Computed values

r2SCAN meta-GGA gives Mo₃Te₄ (R3̄, #148) ((112̄0) biaxial strain, ε = +1.6%) a volume per atom of 26.9 Å³ per atom. In the lab, unstrained Mo3Te4 (R-3) shows a volume of 24.94 Å³/atom (293 K, diffraction).

HSE06+D3 gives AgNCO (Cmcm) (at 4 GPa) a volume per atom of 13.5 Å³ per atom.

rMS-RPBEl predicts that Mo6SnSi (P4/mmm) has a volume per atom of 15.7 Å³ per atom.

r2SCAN+D3(BJ) gives C6H12N3OP (R3m) (at 4 GPa) a volume per atom of 6.7 Å³ per atom. In experiments on C6H12N3OP (R3m) at ambient pressure, the volume is 7.89 Å³/atom (diffraction).

r2SCAN+D3(BJ) gives C₆H₄BrNO (P2₁, #4) (under 4 GPa pressure) a volume per atom of 9.6 Å³ per atom. As measured, C6H4BrNO (P21) at ambient pressure has a volume of 11.84 Å³/atom (100 K, diffraction).

DFT (PBEsol) predicts that RuNbSr₈O₁₂ (R3̄, #148) has a volume per atom of 14.8 Å³ per atom.

MACE-MPA-0 (machine-learned potential) predicts that MnIr2Ga4 (R-3m) has a volume per atom of 15.4 Å³ per atom.

MACE-MPA-0 (machine-learned potential) predicts that AgMoCa₂O₆ (C2/m, #12) has a volume per atom of 13.7 Å³ per atom.

DFT-LDA gives PtLi₂H₆ (Fm3̄m, #225) a volume per atom of 7.7 Å³ per atom.

r2SCAN+rVV10 gives NiO2 (I41/amd) a volume per atom of 9.7 Å³ per atom.

r2SCAN meta-GGA predicts that Cu₆Ni (C2/m, #12) has a volume per atom of 11.3 Å³ per atom.

PET-OMAD-S (machine-learned potential) predicts that ZnCaSb₂ (I4/mmm, #139) has a volume per atom of 24.6 Å³ per atom.

r2SCAN meta-GGA predicts that Ti2MoNi (P4/mmm) has a volume per atom of 14.6 Å³ per atom.

GFN1-xTB (tight binding) predicts that AlB₃N₄ (Amm2, #38) has a volume per atom of 7.6 Å³ per atom.

r2SCAN meta-GGA predicts that NbZr₃O₈ (Pmm2, #25) has a volume per atom of 11.1 Å³ per atom.

r2SCAN meta-GGA predicts that InAlHgS₂Te₂ (C2, #5) has a volume per atom of 29.8 Å³ per atom.

DFT (PBEsol) gives InV₇N₂ (P4/mmm, #123) a volume per atom of 12.4 Å³ per atom.

vdW-DF-C09 gives AuSr₂LiO₄ (P4/mmm, #123) a volume per atom of 13.8 Å³ per atom.

r2SCAN+D3(BJ) gives ordered MoSe₁.₅Te₀.₅ (Cm, #8) a volume per atom of 22.7 Å³ per atom.

DFT (PBEsol) predicts that MnMoBr₅ (C2/c, #15) has a volume per atom of 30.2 Å³ per atom.

HSE06+D3 gives C₈H₇SbS₂ (P2₁, #4) a volume per atom of 14.1 Å³ per atom.

r2SCAN0 gives half-Heusler PbNiTi (F4̄3m, #216) a volume per atom of 17.5 Å³ per atom.

r2SCAN+D3(BJ) gives ordered TaMoS₃.₅Te₀.₅ (P3m1, #156) a volume per atom of 19.5 Å³ per atom.

DFT (PBEsol) gives CuAg₃S₂ (I4₁/a, #88) ((001) biaxial strain, ε = +0.8%) a volume per atom of 18.2 Å³ per atom. Experiment gives unstrained CuAg3S2 (I41/amd) a volume of 18.41 Å³/atom (diffraction).

DFT (PBEsol) predicts that ZnPt₂Ca₂ (Immm, #71) has a volume per atom of 20.4 Å³ per atom.

MACE-MPA-0 (machine-learned potential) gives HgAg₂SiSe₂Te₂ (Pm, #6) a volume per atom of 29.7 Å³ per atom.

DFT (PBEsol) gives BeCd3S2Te2 (R3m) a volume per atom of 26.2 Å³ per atom.

MACE-MPA-0+D3(BJ) (machine-learned potential) predicts that Na₂SeCl₂Br₄ (I4/m, #87) has a volume per atom of 28.7 Å³ per atom.

PET-MAD-S 1.6 (machine-learned potential) gives HfPo (P63/mmc) a volume per atom of 25.3 Å³ per atom. In experiments on it, the volume is 23.95 Å³/atom (diffraction).

r2SCAN meta-GGA predicts that CuV₂ (Fmmm, #69) ((001) biaxial strain, ε = +0.8%) has a volume per atom of 12.8 Å³ per atom.

r2SCAN meta-GGA predicts that ordered Fr₂KI₀.₅Cl₂.₅ (P3̄m1, #164) (under 2 GPa pressure) has a volume per atom of 38.4 Å³ per atom.

MACE-MPA-0 (machine-learned potential) predicts that Zn₃Hg₃S₂Se₄ (Cm, #8) has a volume per atom of 25.9 Å³ per atom.